First-principles data

In2Ga2AlAs5 (I-4m2, No. 119), (001) in-plane biaxial strain of +1.6% by r2SCANh+SOC => calculated energy band gap 1.08 eV
InAlGaAs2Sb (Cm, No. 8) by vdW-DF2 => atomic volume 30.2 Å^3/atom
Al2Sn4O11 (P-1) by MN15 => calculated lowest direct bandgap 5.405 eV
TaNbWMo3 (Pm, No. 6) by r2SCAN meta-GGA => atomic volume 16.3 Å^3/atom
Rb2HfBr6 (I4/m, No. 87) by PET-OMat-S (machine-learned potential) => Hill-averaged shear modulus GH 2.76 GPa, Hill-averaged Young's modulus 7.33 GPa, C11 13.09 GPa, C12 3.93 GPa, C13 5.79 GPa, C33 8.28 GPa
A15 V3Au (Pm-3n), +1.2% biaxial strain in the (001) plane by MACE-MPA-0 (machine-learned potential) => atomic volume 14.8 Å^3/atom [observed: unstrained V3Au (Pm-3m): volume = 15.57 Å³/atom (diffraction)]
Zn6S2Te3Se (Cm, No. 8) by r2SCAN meta-GGA => lowest zone-center optical phonon frequency (negative if imaginary) 41.71 cm^-1
Au3In (Pmm2, No. 25), with the lattice vectors of Au3Ag by r2SCAN meta-GGA => electron-phonon coupling constant λ 0.480, electron MFP at room temperature 11.57 nm
NaAgLiSb (P6_3mc, No. 186), (0001) in-plane biaxial strain of +1% by AM05 => strain energy per atom 1.016 meV/atom, average in-plane stress (σxx + σyy)/2 (tensile > 0) 0.833 GPa
Mg2BeHgZn2Te3S3 (P1, No. 1) by r2SCAN meta-GGA => reciprocal of the direction-averaged inverse hole effective mass 0.415 m_e, Γ-point frequency of the computational cell's topmost phonon branch 496.2 cm^-1, energy relative to the composition-weighted average of Mg2BeHgZn2Te6 and Mg2BeHgZn2S6 in their C2 forms 41.10 meV/atom
Mg3Zn4S7 (R3m, No. 160) by DFT (PBEsol) => ne − no -0.048
RbCa3ZnPAs2 (Pmm2, No. 25) by DFT (PBEsol) (remark: doubtful: the gap is so narrow that the bands may be inverted) => reciprocal of the direction-averaged inverse hole effective mass 0.564 m_e